Simulation summary

When β-CoGa (on the lattice of CoAl) is calculated with LAK, the computed bandgap is 0.00 eV. When La2Bi in I4/mmm is calculated with DFT-r2SCAN, the E$_{form}$ is -0.92 eV atom⁻¹. When PbSb2O6-type SrSb$_{2}$O$_{6}$ in P$\bar{3}$1m, No. 162 is calculated with DFT-r2SCAN, the mean atomic volume is 14.6 A^3/atom. Experiment gives SrSb2O6 (P-31m) a volume of 14.35 Å³/atom (294 K, diffraction). When TiMoN in P3m1 is calculated with DFT-r2SCAN (remark: without LO-TO splitting), the highest Γ-point phonon frequency is 584 cm⁻¹. We ran DFT-PBE on hexagonal close-packed Zn and found that its min. optical phonon freq. at Γ (imag. as negative) is 70.23 cm⁻¹. We ran GW (G₀W₀@PBEsol) on cubic Na$_{2}$S and found that its computed bandgap is 4.23 eV. We ran DFT (LDA) on ScZn in Fd$\bar{3}$m, No. 227 and found that its mean density of states in a window of roughly ±0.2 eV centred on E$_{F}$ is 1.595 states/eV per atom and its average Fermi velocity is 1.879 10⁵ m/s. When HfN in Fm$\bar{3}$m, No. 225 (on the lattice of HfC) is calculated with DFT-r2SCAN, the λ is 1.322 and the electron mean free path at 300 K is 2.808 nm. When c-BN (-0.5% biaxial strain in the (001) plane) is calculated with PBE+D3(BJ), the mean atomic volume is 5.8 A^3/atom. When unstrained BN (F-43m) is measured, the volume is 5.91 Å³/atom (diffraction). We ran LDA (VWN)+SOC on face-centered cubic Tc and found that its mean density of states in a window of roughly ±0.2 eV centred on E$_{F}$ is 1.079 states/eV per atom and its average Fermi velocity is 7.021 10⁵ m/s. When Ba$_{3}$Li in Fm$\bar{3}$m, No. 225 is calculated with DFT-PBEsol (remark: doubtful: the cell and its end members may not have kept one structure), the alloy formation energy referenced to the Im$\bar{3}$m phases of barium and lithium is 121.7 meV per atom. When YAlNAs in P3m1, No. 156 is calculated with MACE-MPA-0 (machine-learned potential), the E$_{form}$ is -1.11 eV atom⁻¹. When zinc-blende GaP in F-43m (-3% biaxial strain in the (111) plane) is calculated with DFT-PBEsol, the min. optical phonon freq. at Γ (imag. as negative) is 370.8 cm⁻¹, the mean clamped-ion dielectric constant is 10.43 and the orientationally averaged refractive index in the long-wavelength limit is 3.229. Measurements on unstrained GaP (F-43m) find an electronic permittivity of 8.998 (single crystal, 300 K, infrared optical measurement) and a refractive index of 3.31 (visible). We ran DFT-PBEsol on CsKF$_{2}$ in P4/mmm, No. 123 and found that its K$_{0}$ is 28 GPa. When defect chalcopyrite HgGa$_{2}$Te$_{4}$ is calculated with DFT-PBEsol, the elastic-constant Debye temperature T$_{D}$ is 174.0 K. We ran DFT-r2SCAN on β-LiAl (-3% uniaxial strain along [111]) and found that its computed bandgap is 0.00 eV. When unstrained LiAl (NaTl type, Fd-3m) is measured, the band gap is 0 eV (metallic, no gap). We ran DFT-PBEsol on PdBiSe in P2$_{1}$3, No. 198 and found that its ρ is 9.876 g/cc, its mean distance to the closest neighbouring atom is 2.641 Å, its unit-cell parameter a is 6.425 Å and its mean bond length between the Pd site and its 6 nearest neighbours is 2.666 Å. In the lab, it shows a density of 9.86 g/cm³ (padmaite, calculated from X-ray cell) and a = 6.432 Å. When D022 NbAl3 in I4/mmm is calculated with DFT-PBEsol (remark: without LO-TO splitting), the highest Γ-point phonon frequency is 360 cm⁻¹. When rhombohedral LaOF in R-3m is calculated with mBJ, the computed direct band gap is 4.989 eV. When rock-salt KBr in Fm-3m is calculated with DFT-PBE, the mean atomic volume is 38.1 A^3/atom. Experiment gives KBr (Fm-3m) a volume of 35.94 Å³/atom (diffraction). We ran DFT (LDA) on WRuN in P4/nmm, No. 129 and found that its mean atomic volume is 11.1 A^3/atom. When rock-salt BaSe in Fm$\bar{3}$m, No. 225 (-1.5% biaxial strain in the (001) plane) is calculated with PET-MAD-S 1.6+D3(BJ) (machine-learned potential), the mean atomic volume is 35.0 A^3/atom. Measurements on unstrained BaSe (Fm-3m) find a volume of 35.94 Å³/atom (diffraction). When VNbC in P3m1, No. 156 (on the lattice of TaNbC) is calculated with DFT (LDA) (remark: doubtful), the average Fermi velocity is 2.028 10⁵ m/s. When 2H-SiC in P6$_{3}$mc, No. 186 (-1% biaxial strain in the (10-10) plane) is calculated with Tersoff (force field), the mean atomic volume is 9.9 A^3/atom. In experiments on unstrained SiC (P63mc), the volume is 10.34 Å³/atom (diffraction). We ran DFT (LDA) on TiNbMo$_{2}$ in P2/m, No. 10 and found that its mean density of states in a window of roughly ±0.2 eV centred on E$_{F}$ is 1.143 states/eV per atom and its average Fermi velocity is 3.929 10⁵ m/s. We ran MEAM (force field) on CuPt in P4/mmm, No. 123 and found that its mean atomic volume is 13.5 A^3/atom. We ran rSCAN on CaZnC2O6 in R-3 and found that its hole eff. mass (directional harmonic avg.) is 2.246 m₀. When 3R-CaSi$_{2}$ in R$\bar{3}$m, No. 166 (-1.2% uniaxial strain along [1-100]) is calculated with DFT-PBEsol, the room-temperature resistivity is 33.3 micro-ohm cm. Measurements on unstrained CaSi2 (3-layer polytype, R-3m) find a resistivity of 33.2 μΩ cm (polycrystal, 273 K). When Ba$_{2}$NH in R$\bar{3}$m, No. 166 (-0.5% biaxial strain in the (0001) plane) is calculated with HSE06@PBE, the computed bandgap is 1.99 eV. We ran DFT-PBEsol on Ag in Fm$\bar{3}$m, No. 225 (at 10 GPa) and found that its room-temperature resistivity is 1.3 micro-ohm cm. Experimentally, Ag (Fm-3m) at ambient pressure has a resistivity of 1.6 μΩ cm (bulk). When Pb3SiO8 in Immm is calculated with DFT-PBEsol, the mean atomic volume is 12.4 A^3/atom. We ran Stillinger-Weber (force field) on zinc-blende ZnS in F$\bar{4}$3m, No. 216 (-1% uniaxial strain along [111]) and found that its mean atomic volume is 19.7 A^3/atom. Measurements on unstrained ZnS (F-43m) find a volume of 20.51 Å³/atom (diffraction).